Task: estimate the r²SCAN+rVV10 result for AuPdZr (No. 43).
Answer: volume 17.8 Å^3/atom

Task: estimate the PBE result for SrLaPt (Cmcm).
Answer: volume 34.7 Å^3/atom

Task: estimate the r²SCAN+rVV10 result for GaZn$_2$Se$_3$I (No. 1).
Answer: volume 25.5 Å^3/atom

Task: estimate the PBE result for PdScGd (No. 189).
Answer: volume 23.6 Å^3/atom

Task: estimate the r²SCAN result for BeMgC (No. 129).
Answer: volume 9.1 Å^3/atom

Task: estimate the r²SCAN+rVV10 result for LiGaSnO4 (P4122).
Answer: volume 11.1 Å^3/atom

Q: What does r²SCAN+rVV10 give for Pt$_2$HfLu (No. 59)?
A: The volume is 19.4 Å^3/atom.

In the lab, CdBa2As2 (Cmc21) shows a volume of 32.18 Å³/atom (150 K, diffraction).
Q: What does PBE give for CdBa$_2$As$_2$ (No. 115)?
A: The volume is 33.0 Å^3/atom.

Q: What does r²SCAN give for K3IrCl6 (P21/c)?
A: The volume is 27.8 Å^3/atom.

Task: estimate the r²SCAN result for KBiF4 (P4/mmm).
Answer: volume 16.4 Å^3/atom

Q: What does r²SCAN+rVV10 give for Zn$_2$BO$_4$H (No. 4)?
A: The volume is 11.2 Å^3/atom.

Task: estimate the r²SCAN result for PdBaH (No. 14).
Answer: volume 22.7 Å^3/atom

Q: What does r²SCAN give for HfLa$_2$Se$_5$ (No. 55)?
A: The volume is 26.0 Å^3/atom.

Task: estimate the r²SCAN result for Al$_{12}$W (No. 204).
Answer: volume 16.5 Å^3/atom

Q: What does r²SCAN give for La3Rh2Cu2Zn4 (Immm)?
A: The volume is 19.4 Å^3/atom.

Q: What does r²SCAN give for Al$_4$PrSr (No. 216)?
A: The volume is 22.4 Å^3/atom.

As measured, MgCuAs (P4/nmm) has a volume of 16.31 Å³/atom (diffraction).
Task: estimate the r²SCAN result for MgCuAs (P4/nmm).
Answer: volume 16.4 Å^3/atom

Experimentally, TmMg (Pm-3m) has a volume of 26.24 Å³/atom (diffraction).
Q: What does r²SCAN give for B2 TmMg (Pm-3m)?
A: The volume is 26.3 Å^3/atom.

Q: What does r²SCAN+rVV10 give for Ir$_9$Y$_8$Na$_3$ (No. 123)?
A: The volume is 20.9 Å^3/atom.

Q: What does PBE give for Ba3Ca2LaSi3 (Pmmn)?
A: The volume is 34.3 Å^3/atom.

Task: estimate the r²SCAN+rVV10 result for IrBa$_3$C (No. 47).
Answer: volume 38.3 Å^3/atom

Q: What does r²SCAN+rVV10 give for YbC$_2$ (No. 139)?
A: The volume is 13.7 Å^3/atom.

Q: What does r²SCAN give for Pt$_2$LuSr (No. 221)?
A: The volume is 22.1 Å^3/atom.

Q: What does r²SCAN give for RhB (No. 63)?
A: The volume is 9.8 Å^3/atom.

Q: What does r²SCAN+rVV10 give for Yb$_5$Rb$_2$Si$_{12}$ (No. 71)?
A: The volume is 21.0 Å^3/atom.

Task: estimate the r²SCAN+rVV10 result for AgGeIO6 (P312).
Answer: volume 12.6 Å^3/atom

When Cu3PS4 (Pmn21) is measured, the volume is 17.52 Å³/atom (diffraction).
Q: What does r²SCAN+rVV10 give for enargite-type Cu$_3$PS$_4$?
A: The volume is 16.9 Å^3/atom.

As measured, La2O2Te (I4/mmm) has a volume of 22.26 Å³/atom (diffraction).
Q: What does r²SCAN give for La$_2$O$_2$Te (No. 164)?
A: The volume is 22.6 Å^3/atom.

Q: What does r²SCAN give for WRb$_3$O$_4$F (No. 186)?
A: The volume is 20.9 Å^3/atom.

Task: estimate the r²SCAN result for AgIrLaGe$_2$ (No. 129).
Answer: volume 20.0 Å^3/atom

Task: estimate the r²SCAN result for Sn$_3$Ni$_4$Sc$_3$ (No. 156).
Answer: volume 17.4 Å^3/atom

Q: What does PBEsol give for PbNiEr (No. 216)?
A: The volume is 21.5 Å^3/atom.